First-principles data

| compound | space group | functional | result | measured |
|---|---|---|---|---|
| RaPbSO6 | P312 | HISS+SOC | minimum optical phonon frequency ω_min at the Γ point (imaginary modes negative) 80.50 cm⁻¹ | - |
| Hf2PtSe3STe2 | Cm | r²SCAN+D3(BJ) | cell length a 19.01 Å; lattice parameter b 3.795 Å; cell length c 6.305 Å; ρ 7.862 g/cm³; mean nearest-neighbour distance 2.579 Å; cell angle beta (conventional cell) 91.91 deg | - |
| Ru2AuGa4 | I4/mmm | DFT-r2SCAN | formation energy from the elements -0.18 eV per atom | - |
| bridgmanite (MgSiO3) | - | DFT-PBEsol | minimum optical phonon frequency ω_min at the Γ point (imaginary modes negative) 173.3 cm⁻¹; ε∞ (isotropic average) 3.423; long-wavelength refractive index n∞ averaged over polarisation directions 1.850 | refractive index 1.722 (orthorhombic perovskite, single crystal, at 589 nm, least principal value); MgSiO3 (Pbca): electronic permittivity 2.69 (along b, 60 K, polarised infrared reflectance) |